{"compound": "Ni₃ZnO₄", "space_group": "No. 166", "method": "HSE", "calculated largest spacing between adjacent energy levels near the Fermi level [eV]": 3.542, "calculated E_LUMO − E_HOMO [eV]": 3.542, "maximum atom-resolved spin moment [μB]": 1.653}
{"compound": "W2MoS5Se", "system": "sheet", "method": "HSE06@PBE", "calculated largest spacing between adjacent energy levels near the Fermi level [eV]": 2.198, "calculated E_LUMO − E_HOMO [eV]": 2.198}
{"compound": "ZnCuYP₂", "space_group": "No. 156", "method": "HSEsol", "calculated largest spacing between adjacent energy levels near the Fermi level [eV]": 0.353, "calculated E_LUMO − E_HOMO [eV]": 0.353}
{"compound": "ordered GeS₀.₅Se₀.₅", "system": "2D sheet", "method": "GGA-PBE", "calculated largest spacing between adjacent energy levels near the Fermi level [eV]": 1.051, "calculated E_LUMO − E_HOMO [eV]": 1.051}
{"compound": "BiSbSe₃", "system": "neutral vacancy on the selenium sublattice (V_{Se}) (next to 2 Bi and 1 Sb) in a sheet, simulation box of 20 atoms", "method": "HSE06@PBE", "calculated largest spacing between adjacent energy levels near the Fermi level [eV]": 0.597, "calculated E_LUMO − E_HOMO [eV]": 0.597}
{"compound": "ZrSe₂", "space_group": "No. 14", "system": "niobium atom occupying a zirconium lattice site (Nb_{Zr}), dopant: Nb, 25%", "method": "r²SCANh", "remark": "doubtful", "calculated largest spacing between adjacent energy levels near the Fermi level [eV]": 0.814, "calculated E_LUMO − E_HOMO [eV]": 0.814, "experiment": "undoped ZrSe2 (1T, P-3m1): band gap = 1.2 eV"}
{"compound": "Cd₂SeSO₈", "space_group": "No. 6", "system": "neutral vacancy on the cadmium sublattice (V_{Cd}) (site 2 of 2), simulation box of 24 atoms", "method": "GGA-PBE", "calculated largest spacing between adjacent energy levels near the Fermi level [eV]": 2.503, "calculated E_LUMO − E_HOMO [eV]": 0.000}
{"compound": "mullite-type Al₄Bi₂O₉", "system": "neutral vacancy on the oxygen sublattice (V_{O}) (site 3 of 4), simulation box of 30 atoms", "method": "HSE", "calculated largest spacing between adjacent energy levels near the Fermi level [eV]": 2.330, "calculated E_LUMO − E_HOMO [eV]": 2.330}